Simulation summary

* LiNbO₃ (space group P2₁/c), -3% uniaxial strain along [010]: PBEsol calculated smallest direct gap 3.478 eV [experiment: unstrained LiNbO3 (R3c): smallest direct gap 3.8 eV (single crystal, optical absorption)]
* ordered Si₀.₅Sn₀.₅ (space group P6₃/mmc): HSE06 calculated smallest direct gap 0.879 eV
* Mg2SnGeO6 (space group Cm), +1.6% biaxial strain in the (100) plane: PBEsol mean atomic volume 12.0 Å³/atom
* BaPbZr2O6 (space group Pmm2), -1.5% uniaxial strain along [001]: HSE06@PBE calculated bandgap 4.89 eV
* ReSSe (space group P3̄m1), on the lattice of NbSSe: vdW-DF-cx D(E) averaged from about 0.2 eV below to about 0.2 eV above E_F 1.131 states/eV per atom
* chalcopyrite MgSiP₂: PBEsol directionally averaged hole effective mass (harmonic mean) 0.337 m_e, G_VRH 31.77 GPa, E_Hill 83.54 GPa, C11 123.2 GPa, C12 54.17 GPa
* 4H-ZnS, started as P63mc: Stillinger-Weber (force field) mean atomic volume 19.7 Å³/atom [experiment: volume 19.81 Å³/atom (4-layer polytype, diffraction)]
* CuAu-type NiPt: SevenNet-l3i5 (machine-learned potential) mean atomic volume 13.5 Å³/atom
* MgIn₂SiO₆ (space group I4/m): MACE-MPA-0 (machine-learned potential) (remark: without LO-TO splitting) highest phonon wavenumber at q = 0 (without LO–TO splitting) 873 cm⁻¹
* Zr4CoNi3Si4 (space group Pm): MACE-MPA-0 (machine-learned potential) enthalpy of formation -0.90 eV/atom
* Co₂NiIn (space group I4/mmm), +2.4% biaxial strain in the (001) plane: rVV10 magnetization M 0.76 μB/atom
* MnFeNi₂ (space group Imm2), -0.5% biaxial strain in the (100) plane: PBEsol cell length a 3.502 Å, lattice constant b 3.470 Å, unit-cell parameter c 6.960 Å, density 8.958 g/cm³, ⟨d_NN⟩ 2.444 Å, distance from manganese to the closest atom in its first coordination shell 2.445 Å
* Sn₂SbS₂I₃ (space group Cmc2₁): rev-vdW-DF2 mean atomic volume 31.9 Å³/atom
* Ir₁₁Ni (space group P6̄m2), +2.4% uniaxial strain along [1-100]: optB88-vdW D(E) averaged from about 0.4 eV below to about 0.4 eV above E_F 1.352 states/eV per atom
* ordered Sn₀.₅Ge₀.₂₅Si₀.₂₅ (space group Pm), -1% uniaxial strain along [001]: MACE-MPA-0 (machine-learned potential) strain energy per atom 0.651 meV atom⁻¹, tension-positive uniaxial stress -0.742 GPa
* CuIn₂Al₃O₈ (space group Cm), +1.6% biaxial strain in the (001) plane, other dimensions held: PBE ⟨d_NN⟩ 1.920 Å, distance from aluminum to the closest atom in its first coordination shell 1.805 Å, longest center-to-vertex distance in the Al coordination polyhedron 2.018 Å
* rhombohedral Bi: PBEsol (remark: doubtful) D(E) averaged from about 0.4 eV below to about 0.4 eV above E_F 0.191 states/eV per atom
* ordered Hf₀.₈Zr₀.₂N (space group R3̄m): PBEsol cell length a 3.184 Å, unit-cell parameter c 39.02 Å, density 12.73 g/cm³, ⟨d_NN⟩ 2.240 Å, distance from nitrogen to the closest atom in its first coordination shell 2.218 Å, longest center-to-vertex distance in the N coordination polyhedron 2.292 Å
* BaMn4InO7 (space group Cmc21): PBE+U calculated lowest unoccupied minus highest occupied band energy on the Brillouin-zone sampling grid (can exceed the band gap, 0 if smaller than 0.1 eV) 0.00 eV
* KSbO2 (space group R-3m): PBE enthalpy of formation -1.17 eV/atom
* WVN₂ (space group P4/mmm): MACE-MPA-0 (machine-learned potential) mean atomic volume 9.3 Å³/atom
* vacancy-ordered double perovskite Cs₂SnCl₆, +2.4% biaxial strain in the (001) plane: PBEsol mean atomic volume 31.7 Å³/atom [experiment: unstrained Cs2SnCl6 (Fm-3m): volume 30.78 Å³/atom (diffraction)]
* Y₂TiAlO₆ (space group P4/mmm): MACE-MPA-0 (machine-learned potential) minimum optical phonon frequency ω_min at the Γ point (imaginary modes negative) -108.9 cm⁻¹
* CdAs (space group Pbca): PBE enthalpy of formation -0.08 eV/atom